{"compound": "hexagonal ordered W0.5Mo0.5SeTe", "space_group": "P-6m2", "method": "LDA", "atomic volume [Å³ per atom]": 21.4}
{"compound": "orthorhombic ordered SnS0.5Se0.5", "space_group": "Pmn2_1", "system": "under 1.5 GPa", "method": "rVV10", "atomic volume [Å³ per atom]": 26.2}
{"compound": "η-Zn2Mg", "space_group": "P6_3/mmc", "measured": "volume = 16.23 Å³/atom (diffraction)", "method": "PET-OMat-S (machine-learned potential)", "atomic volume [Å³ per atom]": 16.7}
{"compound": "orthorhombic ordered Mg0.5Zn0.5", "space_group": "Pmma", "method": "BLYP", "atomic volume [Å³ per atom]": 18.0}
{"compound": "cubic ordered BeSe0.75S0.25", "space_group": "P-43m", "system": "biaxially strained by -2% in the (111) plane", "method": "LDA", "atomic volume [Å³ per atom]": 15.2}
{"compound": "cubic ordered Ge0.125Sn0.875", "space_group": "P-43m", "system": "ε_[110] = +0.8%, uniaxial", "method": "SCAN", "atomic volume [Å³ per atom]": 33.7}
{"compound": "MnFe2Ni", "space_group": "C2/m", "system": "+1% biaxial strain in the (001) plane", "method": "MEAM (force field)", "atomic volume [Å³ per atom]": 11.9}
{"compound": "tetragonal Ga2Ta3", "space_group": "P4/mbm", "system": "biaxially strained by +1% in the (110) plane", "method": "PBE", "atomic volume [Å³ per atom]": 17.0}
{"compound": "hexagonal ordered W0.25Mo0.75C", "space_group": "P6_3/mmc", "method": "PET-OMAD-S (machine-learned potential)", "atomic volume [Å³ per atom]": 10.3}
{"compound": "trigonal ordered Ga0.625Al0.375N", "space_group": "P3m1", "method": "PET-MAD-S 1.6 (machine-learned potential)", "atomic volume [Å³ per atom]": 11.0}
{"compound": "monoclinic ordered Sn0.5Si0.25Ge0.25SSe", "space_group": "C2", "method": "PBEsol", "atomic volume [Å³ per atom]": 26.7}
{"compound": "monoclinic HfO2", "space_group": "P21/c", "measured": "volume = 11.53 Å³/atom (diffraction)", "method": "PBEsol", "atomic volume [Å³ per atom]": 11.5}
{"compound": "Heusler FeCo2Si", "method": "r2SCAN", "atomic volume [Å³ per atom]": 11.0}
{"compound": "tetragonal GeSi5", "space_group": "I-4m2", "system": "biaxially strained by -1% in the (110) plane", "method": "PET-MAD-S 1.6 (machine-learned potential)", "atomic volume [Å³ per atom]": 20.3}
{"compound": "Cd8S7Se", "space_group": "P3m1", "method": "PET-OMat-S (machine-learned potential)", "atomic volume [Å³ per atom]": 26.6}
{"compound": "monoclinic ordered Ge0.75Si0.25O2", "space_group": "P2", "system": "ε_[100] = +1.5%, uniaxial", "method": "rigid-ion Morse (force field)", "atomic volume [Å³ per atom]": 9.2}